DFT results

| Crystal | Symmetry | System | expt. | Functional | Remark | Result |
|---|---|---|---|---|---|---|
| MgTiF₆ | Fm3̄m | - | - | DFT-r2SCAN | doubtful | electron effective mass 6.32 m_e |
| SrPdCuZn | R3m | - | - | optB88-vdW | - | volume 21.8 Å³/atom |
| ordered W₀.₇₅Mo₀.₂₅S₀.₇₅Se₁.₂₅ | P3m1 | (0001)-plane biaxial strain: +2%, cell clamped out of plane | - | HSE06+D3(BJ) | - | calculated band gap 0.70 eV |
| Ir₂RhCo₂ | Cmcm | - | - | DFT-HSE06 | doubtful: the cell isn't fully relaxed | density of states within about 0.4 eV of the Fermi level 0.591 states/eV per atom; spin polarisation near the Fermi level -19.87 %; largest spin moment on one atom 2.448 μB; energy of mixing from Rh3Co2 and Ir3Co2 in the I4/mmm structure 31.65 meV/atom |
| V₃S₂ | I4/mmm | - | - | SevenNet-l3i5 (machine-learned potential) | doubtful: it includes the strain energy of another functional's geometry | formation energy -0.68 eV/atom |
| WPt₃ | P6₃/mmc | - | - | PET-OMat-S (machine-learned potential) | - | formation energy -0.21 eV/atom |
| W2Ti | Cmmm | - | - | DFT-r2SCAN | - | resistivity at 300 K 16.7 μΩ cm |
| Sr₂AuCu | Amm2 | - | - | DFT-PBEsol | - | density of states within about 0.2 eV of the Fermi level 0.551 states/eV per atom; mean Fermi velocity 5.096 10⁵ m/s; shear modulus (Hill average) 18.57 GPa; Young's modulus (Hill average) 47.74 GPa; Drude plasma energy (mean over directions) 4.165 eV; resistivity times mean free path, ρλ (mean over directions) 17.06 10⁻¹⁶ Ω m² |
| wurtzite GaN | P63mc | -2% biaxial strain in the (10-10) plane | unstrained GaN (P63mc): volume = 11.52 Å³/atom (diffraction) | TM | - | volume 11.1 Å³/atom |
| KPt₂Se₃ | R3̄m | same cell size and shape as RbPt₂Se₃ | - | DFT-HSE06 | - | calculated band gap 1.83 eV |
| Li₂TeBr₆ | P3̄1m | - | - | optB88-vdW | - | elastic constant C33 26.99 GPa; elastic constant C44 6.08 GPa; highest zone-centre vibration of the computed cell 274.6 cm⁻¹; Poisson's ratio (Hill average) 0.266 |
| SrAuGa₂Sn | Imm2 | - | - | BLYP | - | density of states within about 0.2 eV of the Fermi level 0.338 states/eV per atom |